Task: estimate the DFT-r2SCAN result for Cs2AgAuTiS4 (space group C222) (under 1 GPa).
Answer: static εr 8.5

Task: estimate the DFT-HSE06 result for chalcopyrite CuBS2 (under uniaxial strain of +1% in the [110] direction).
Answer: calculated electronic band gap 2.74 eV
In the lab, CuBS2 (I-42d) shows an optical gap of 3.61 eV (at an unstated temperature, by diffuse reflectance, on a powder).

Q: What does DD-PBE0 give for Ba2AlTaO6 (space group Fm-3m)?
A: The calculated electronic band gap is 5.51 eV.

Q: What does SevenNet-l3i5 (machine-learned potential) give for MgCd4ZnO6 (space group Pm)?
A: The G_Hill is 18.29 GPa, the Hill-averaged Young's modulus is 50.97 GPa, the highest Γ-point phonon frequency of the simulation cell is 576.4 cm^-1, the mixing energy relative to Mg5ZnO6 and Cd5ZnO6 in the P-4m2 structure is 12.25 meV/atom, the Hill-averaged Poisson ratio is 0.394 and the longitudinal sound velocity vl (polycrystalline) is 4.721 km s⁻¹.

Task: estimate the DFT (LDA) result for Mg2STe (space group R3m) (+4.5% biaxial strain in the (0001) plane).
Answer: calculated electronic band gap 1.45 eV

Q: What does DFT-r2SCAN give for Ca3ZnAl3In2 (space group P-62m)?
A: The volume is 23.3 A^3/atom.

Task: estimate the PET-OMat-S (machine-learned potential) result for Mo2Cr3Fe (space group R-3m) (at 8 GPa).
Answer: wavenumber of the lowest-lying optical phonon at the Brillouin zone centre (negative if imaginary) 140.8 cm^-1

Task: estimate the r²SCAN+D3(BJ)-ATM result for CaPdZnGe (space group R3m).
Answer: near-Fermi-level density of states (DOS, window half-width ≈ 0.2 eV) 0.431 states/eV per atom, mean carrier speed at the Fermi energy 5.936 10⁵ m/s, polarization-averaged intraband plasma energy 4.818 eV, in-plane Drude plasma frequency 5.191 eV, ħω_p,c 3.968 eV and orientation-averaged ρλ product 14.57 10⁻¹⁶ Ω m²